Calculated properties

Compound  Space group  System  Theory  Result  experimental value
intermetallic ScTaFe$_{4}$  F$\bar{4}$3m  -  r²SCAN+rVV10  D(E) averaged from about 0.4 eV below to about 0.4 eV above E$_{F}$ 0.533 states/eV per atom; spin polarization P close to the Fermi level 6.51 %; largest local magnetic moment (spin contribution) 2.444 μ_B  ScTaFe4 (alloy, P63/mmc): ordered moment = 0.38 μB (for Fe, 1.5 K, neutron powder diffraction)
intermetallic TaNbIn  I4mm  Sn-for-In substitution, sublattice concentration 1/9  GGA-PBEsol  D(E) averaged from about 0.4 eV below to about 0.4 eV above E$_{F}$ 0.765 states/eV per atom  -